Experimentally, InN (wurtzite, P63mc) has a bulk modulus of 126 GPa. InN (F-43m, No. 216) was studied in r2SCAN, where its compression modulus equals 139 GPa.
Measurements on CSi (P63mc) find a volume of 10.34 Å³/atom (diffraction). Within r2SCAN+rVV10, 2H-CSi is found to have an average volume per atom of 10.3 Å³ per atom.
AuS2Y (R-3m, No. 166) was studied in HSE06, where its Young's modulus (Y) equals 34.6 GPa, its modulus of rigidity equals 12 GPa and its B_0 equals 60 GPa.
Within the RPA on formation and cohesion (on r2SCAN's orbitals), Be2N2Sr (I4/mcm, No. 140) is found to have a cohesive energy E_coh from ACFDT-RPA of 4.69 eV/atom and a RPA-calculated E_form of -1.20 eV/atom.
Al2O5V (Cmcm, No. 63) was studied in HSE06, where its calculated E_gap equals 2.25 eV.
Within r2SCAN, the (312) BNi2 surface (I4/mcm, No. 140) (spin-unpolarized) is found to have a surface energy of 2.53 J m-2.
Within r2SCAN, Hf3SiO8 (C2) is found to have a mass per unit volume of 9.05 g/cm³ and a crystal binding energy relative to isolated atoms of 7.44 eV/atom.
Within r2SCAN, MnOsZr (Imma, No. 74) is found to have a compression modulus of 181 GPa.
Within r2SCAN, Sr5Si2Bi (I4/mcm) (remark: the magnetic order is undecided) is found to have a maximum local moment m_max of 0.05 μB, a J_s of 0.04 T and an unsigned degree of spin polarisation at E_F of 37 %.
Within PBEsol, the (110) surface of Cd2Ge2Sb3N (C2) is found to have a surface energy of 0.42 J m-2.
the (211) K5Te3 surface (I4/m, No. 87) was studied in r2SCAN, where its surface energy equals 0.28 J m-2.
Within r2SCAN+rVV10, Th4AlAs3 (P2/c) is found to have a magnetization M of 0.00 Bohr magnetons per atom.